Calculated properties

zinc-blende CdTe [F-43m] was studied in DFT (LDA), where its calculated E$_{gap}$ equals 0.61 eV. In the lab, CdTe (F-43m) shows a band gap of 1.5 eV (zinc blende). Within GFN1-xTB (tight binding), SnSi6C7 [I-4m2] is found to have a conduction-band effective mass of 0.44 m_e. Within DFT-PBEsol, cubic BAs [F-43m, #216] (remark: without LO-TO splitting) is found to have a top zone-centre optical mode of 693 1/cm. In the lab, it shows a highest zone-centre phonon of 698 cm⁻¹ (zinc blende, single crystal, 294 K, Raman spectroscopy). Within PBE+D3(BJ), In2SbBr [Cm] is found to have a frequency of the lowest Γ-point optical mode (negative values denote imaginary frequencies) of 22.32 1/cm. Within DFT-r2SCAN, YFeVO$_4$ [P2$_1$/m, #11] is found to have a largest on-site spin moment of 3.680 μ_B. Within DFT-PBEsol, Ni$_4$MgSi [P-6m2, #187] is found to have a volume of 11.3 Å³/atom. Within DFT-r2SCAN, In$_2$O$_3$ [P3$_1$21, #152] (under biaxial strain of -1% in the (11-20) plane) is found to have a ΔE vs. the undeformed cell of 2.311 meV/atom and an average in-plane stress (tensile positive) of -2.774 GPa. Within PET-OMat-S (machine-learned potential), Sc3In2N5 [I4/mmm] (-3% biaxial strain in the (001) plane) is found to have a ΔE vs. the undeformed cell of 25.46 meV/atom and an average in-plane stress (tensile positive) of -12.03 GPa. Within DFT-PBE, wurtzite GaAs [P6$_3$mc, #186] (-0.75% strain applied along the [0001] axis) (remark: without LO-TO splitting) is found to have a top zone-centre optical mode of 248 1/cm. As measured, GaAs (P63mc) has a highest zone-centre phonon of 267 cm⁻¹ (nanostructure, Raman scattering at room temperature). Within PBE+U, MoV3O8 [Cm] (at 9 GPa) is found to have an electronic density of states near the Fermi level (within about 0.4 eV) of 0.308 states/eV per atom. Sr$_2$HgGa$_2$O$_6$ [R-3m, #166] was studied in PBE+D3 (remark: doubtful), where its harmonic mean of the directional hole effective masses equals 1.250 m_e. ordered Cd$_{0.75}$Zn$_{0.25}$Se [P-43m, #215] was studied in DFT-PBE (remark: without LO-TO splitting), where its top zone-centre optical mode equals 180 1/cm. SbSI [Pnma, #62] was studied in DFT (LDA), where its conduction-band effective mass equals 0.31 m_e. Within DFT (LDA), ZnSiO$_3$ [R32, #155] is found to have a volume of 8.7 Å³/atom. As measured, ZnSiO3 (C2/c) has a volume of 11.05 Å³/atom (diffraction). SnPtS$_4$ [P-3m1, #164] was studied in PBE+D3(BJ), where its volume equals 20.1 Å³/atom. hexagonal LiZnSb was studied in PBE+D3, where its conduction-band effective mass equals 0.13 m_e.